According to r2SCAN+rVV10, NiFeOF3 (C2/m) has a maximum atomic magnetic moment μ_max of 3.81 μB, a Js of 0.53 T and an energy change from FM to the most stable non-FM ordering of -105.2 meV per magnetic atom.
According to r2SCAN meta-GGA, PtZnPb (Pnma) has a modulus of rigidity of 23 GPa and a modulus of elasticity in tension of 64 GPa.
In experiments on MnSb2O6 (P321), the volume is 11.75 Å³/atom (diffraction). At the r2SCAN+rVV10 level, MnSb2O6 (P42/mnm) shows a volume per atom of 12 Å³/atom.
According to r2SCAN meta-GGA, β1-AlCu3 (Fm-3m) has a bulk elastic modulus of 152 GPa.
Experiment gives ScKRb2F6 (Fm-3m) a volume of 18.34 Å³/atom (300 K, diffraction). According to r2SCAN+rVV10, elpasolite ScKRb2F6 (Fm-3m) has a volume per atom of 18 Å³/atom.
At the r2SCAN meta-GGA level, intermetallic MgMnPt (Pnma) shows a volumetric mass density of 9.45 g/cm^3, a cohesive energy (E_coh) of 4.14 eV atom⁻¹ and a D(EF) of 0.434 per eV per atom.
At the r2SCAN+rVV10 level, Rb2TcCl6 (Fm-3m) shows a maximum atomic magnetic moment μ_max of 2.07 μB, a Js of 0.00 T and an energy change from FM to the most stable non-FM ordering of -10 meV per magnetic atom.
At the r2SCAN+rVV10 level, intermetallic Zr3Co4Sn3 (Imm2) shows a net magnetization of 0.0 μB per atom.
According to r2SCAN+U fit to orders, Cs4Cr3Br2Cl10 (Cm) (transition: Curie) has a paramagnetic Curie temperature θp by total-energy mapping of magnetic orders of 69 K.
At the r2SCAN+U level, LiNi2FeO4 (lithium nickel iron oxide) (Cmmm) shows a volume per atom of 9 Å³/atom.
According to GGA-PBE, Ni2F5 (nickel fluoride) (C2/c) has a heat of formation of -1.6 eV atom⁻¹.
According to r2SCAN meta-GGA, intermetallic Ta6Ni7Ir2Pt5 (Cm) has a modulus of rigidity of 86 GPa and a modulus of elasticity in tension of 232 GPa.